First-principles data

When Ga2AlSbAs2 [#156] is calculated with r²SCAN, the average volume per atom is 24.9 Å^3/atom.
When Hg7SeSTe5 [#8] ((001) biaxial strain, ε_∥ = +1.5%, ε_⊥ = 0) is calculated with LDA, the theoretical E_gap is 0.00 eV.
We ran GGA-PBE on ZrAs2 [#62] (sheared by +2.25% between the [100] and [010] axes) and found that its electronic DOS in a window of about ±0.4 eV centered on the Fermi energy is 0.197 states/eV per atom, its strain energy is 3.114 meV per atom and its shear component of the stress tensor is 2.264 GPa.
We ran GGA-PBEsol on MgCdZn4O6 [#10] (remark: without LO-TO splitting) and found that its highest-frequency Γ mode without LO–TO splitting is 534 cm⁻¹.
We ran rev-vdW-DF2 on Mo2SeTe3 [#156] (+2.4% (0001) biaxial strain) and found that its strain perpendicular to the (0001) plane is -1.183 %.
We ran HSE06@PBE on Cs2SnBr2I4 [Imm2] (+1.6% uniaxial strain along [001], other dimensions held) and found that its theoretical smallest direct gap is 1.281 eV. As measured, Cs2SnBr2I4 (alloy, Fm-3m) has an optical gap of 1.4 eV (film, UV-vis-NIR absorption edge).
We ran SevenNet-l3i5 (machine-learned potential) on O3-NaCrO2 [R-3m] (remark: not the ground state) and found that its average volume per atom is 10.7 Å^3/atom.
When Ta5Pt3Si8 [Pm] (+1.5% biaxial strain in the (001) plane) is calculated with PET-OMAD-S (machine-learned potential), the average volume per atom is 15.1 Å^3/atom.
When L12 Fe3Ni [#221] is calculated with RPBE, the magnetization M is 2.10 μ_B/atom.
When FePt3 [P4/mmm] (+0.75% biaxial strain in the (001) plane) is calculated with GGA-PBE, the magnetization M is 0.00 μ_B/atom. In experiments on unstrained Fe0.25Pt0.75 (alloy, Fm-3m), the saturation moment per atom is 0.94 μB (4.2 K, magnetization).
We ran LDA on MnFePd3Ni3 [#99] ((001) biaxial strain, ε_∥ = -1.5%, ε_⊥ = 0) and found that its theoretical E_gap is 0.00 eV.
We ran GGA-PBE on SrCu2O3 [#65] (-2% (001) biaxial strain) (remark: doubtful) and found that its strain perpendicular to the (001) plane is 1.658 %.
When SiO2 [#180] is calculated with BKS (force field), the energy difference ΔE with respect to the I4/mmm phase is -100.0 meV per atom.
We ran LDA on KCuVN2 [#115] ((001) biaxial strain, ε_∥ = -1.5%, ε_⊥ = 0) (remark: doubtful) and found that its magnetization M is 0.02 μ_B/atom.
We ran GGA-PBEsol on PbBi2TiO6 [#146] ((0001) biaxial strain, ε_∥ = +2%, ε_⊥ = 0) (remark: without LO-TO splitting) and found that its highest-frequency Γ mode without LO–TO splitting is 586 cm⁻¹.
We ran HSE on MoWS4 [#187] and found that its theoretical smallest direct gap is 2.006 eV. In the lab, Mo0.5W0.5S2 (alloy, 2H, P63/mmc) shows a smallest direct gap of 1.94 eV (80 K, reflectance spectroscopy).
We ran GGA-PBE on NiAs-type RhBi [#194] and found that its electronic DOS in a window of about ±0.2 eV centered on the Fermi energy is 0.664 states/eV per atom, its average band velocity magnitude at E_F is 6.325 10⁵ m/s, its free-carrier plasma energy averaged over all directions is 6.062 eV, its ω_p (basal plane) is 6.362 eV, its c-axis Drude plasma frequency is 5.412 eV and its (ρλ)_avg over directions is 9.336 10⁻¹⁶ Ω m².
We ran SevenNet-l3i5 (machine-learned potential) on ScGaAlN3 [#63] and found that its average volume per atom is 10.1 Å^3/atom.
We ran MACE-MPA-0 (machine-learned potential) on Pb2SSe [#123] (+1% axial strain in the [001] direction) and found that its average volume per atom is 29.0 Å^3/atom.
When SnSi3C4 [#38] is calculated with GGA-PBE, the longest center-to-vertex distance in the Si coordination polyhedron is 2.002 angstrom.
We ran CHGNet 0.3.0 (machine-learned potential) on Sc3InN4 [R-3m] (+1.5% uniaxial strain along [1-100]) and found that its strain energy is 1.457 meV per atom and its uniaxial tensile stress (negative in compression) is 2.651 GPa.
We ran GGA-PBEsol on Ga3Al3As2Sb4 [#8] ((100) biaxial strain, ε_∥ = -2.4%, ε_⊥ = 0) and found that its theoretical smallest direct gap is 0.325 eV.
When W2MoSi6 [#21] (+1% (001) biaxial strain) is calculated with GGA-PBEsol, the average volume per atom is 13.5 Å^3/atom.
When HfGeO4 [#150] (pressure: 0.5 GPa) is calculated with r²SCAN, the lattice parameter a is 5.359 angstrom, the lattice constant c is 10.09 angstrom, the ρ is 4.168 g cm⁻³, the average nearest-neighbor distance is 1.815 angstrom and the avg. NN distance at the Hf site (4 neighbors) is 1.928 angstrom.
We ran PBE+D3 on GaAlP2 [P3m1] and found that its average volume per atom is 20.5 Å^3/atom.
We ran r²SCAN+D3(BJ) on α-CsCl and found that its theoretical E_gap is 5.88 eV. Experimentally, CsCl (Pm-3m) has a band gap of 8.3 eV.
When L12 Fe3Ge is calculated with GGA-PBEsol, the average volume per atom is 11.6 Å^3/atom. Experiment gives Fe3Ge (P63/mmc) a volume of 12.21 Å³/atom (diffraction).
When FeCoPtNi [Pmmm] is calculated with r²SCAN, the magnetization M is 1.48 μ_B/atom. In experiments on Fe0.25Co0.25Ni0.25Pt0.25 (alloy, Fm-3m), the saturation moment per atom is 1.464 μB (magnetization isotherm at 50 K).
When AgInO2 [#166] (pressure: 20 GPa) is calculated with WC, the average volume per atom is 11.8 Å^3/atom.
We ran MACE-MPA-0 (machine-learned potential) on GaAlNP [P3m1] (remark: without LO-TO splitting) and found that its highest-frequency Γ mode without LO–TO splitting is 516 cm⁻¹.
We ran LDA on Ga5N2As3 [#119] and found that its average volume per atom is 17.1 Å^3/atom.
We ran PBE+U on Cs4Mn3ZnF12 [#166] and found that its formation energy from the elements is -2.94 eV/atom.